DFT results

Calculations on Hg2Cd4Se3Te3 (P3m1) with DFT-PBE yield a mean atomic volume of 34 Å³ per atom.
Calculations on tetragonal LaInSb (I41md) with LDA+SOC yield a theoretical band gap E_g of 0.0 eV.
With DFT-r2SCAN, we obtain for orthorhombic Ti3Mn3InBi (Amm2) (remark: doubtful) a theoretical band gap E_g of 0.0 eV.
With DFT-PBEsol, we obtain for PbSnO3 (Imma) a mean atomic volume of 14 Å³ per atom. Measurements on PbSnO3 (Fd-3m) find a volume of 15.39 Å³/atom (diffraction).
Calculations on Au3CdPb (P3m1) (-1.5% uniaxial strain along [11-20]) with DFT-PBEsol yield an average transverse strain of 0.742 %.
With optB88-vdW, we obtain for cubic zirconium disulfide (Fm-3m) (remark: doubtful) a N(E) within ~0.2 eV of E_F of 0.141 states/eV per atom.
With DFT-PBEsol, we obtain for WMo (Cmme) (at 12 GPa) a unit-cell edge length a of 3.104 Å, a lattice parameter b of 4.393 Å, a c of 8.792 Å, a mass density of 15.50 g/cm3, an average distance from each atom to its closest neighbor of 2.682 Å and a minimum distance from W to its nearest neighbors of 2.689 Å.
Calculations on monoclinic B4N3P (Cm) with GFN1-xTB (tight binding) yield a harmonic mean of the directional hole effective masses of 0.545 m_0, a G_H of 234.1 GPa, a Hill-averaged Young's modulus of 552.3 GPa, a Poisson's ratio from the Hill-averaged bulk and shear moduli of 0.179 and a Vickers hardness (empirical model) of 35.35 GPa.
Calculations on hexagonal InGaS2 (P-6m2) (under biaxial strain of +2.25% in the (0001) plane, other dimensions fixed) with DFT (LDA) yield a strain energy E_s of 8.640 meV/atom and an average in-plane stress (tensile positive) of 2.601 GPa.
Calculations on hexagonal InMnO3 (P63/mmc) with DFT-PBEsol (remark: not the ground state) yield a unit-cell edge length a of 3.366 Å, a c of 11.75 Å, a mass density of 6.273 g/cm3, an average distance from each atom to its closest neighbor of 1.980 Å, a minimum distance from O to its nearest neighbors of 1.922 Å and a longest O bond length in the first coordination shell of 1.943 Å.
With DFT-PBE, we obtain for tetragonal PbSiGe2 (P-4m2) (fixed SnSiGe2 cell) a bulk modulus B_0 of 63 GPa.
Calculations on epsilon-titanium hydride (I4/mmm) (-0.5% biaxial strain parallel to (110)) with revPBE yield a mean atomic volume of 7 Å³ per atom. When unstrained TiH2 (I4/mmm) is measured, the volume is 7.25 Å³/atom (diffraction).
With MACE-MPA-0 (machine-learned potential), we obtain for trigonal GaNbCGe (P3m1) a G_H of 16.93 GPa, a Hill-averaged Young's modulus of 46.92 GPa, a single-crystal elastic constant C11 of 92.96 GPa, a single-crystal elastic constant C12 of 68.54 GPa, a single-crystal elastic constant C13 of 45.10 GPa and a single-crystal elastic constant C33 of 113.2 GPa.
Calculations on In2GaAlS6 (Cm) with DFT-PBE yield a mean atomic volume of 22 Å³ per atom.
With WC, we obtain for orthorhombic InBSbAs (Pmm2) a density of states at the Fermi energy of 0.520 states/eV per atom and an average v_F of 5.977 10⁵ m/s.
Calculations on rubidium-intercalated graphite (RbC8) (+1.2% axial strain in the [010] direction) with DFT-PBE yield a theoretical band gap E_g of 0.0 eV. In experiments on unstrained RbC8 (Fddd), the band gap is 0 eV (a metal, no gap).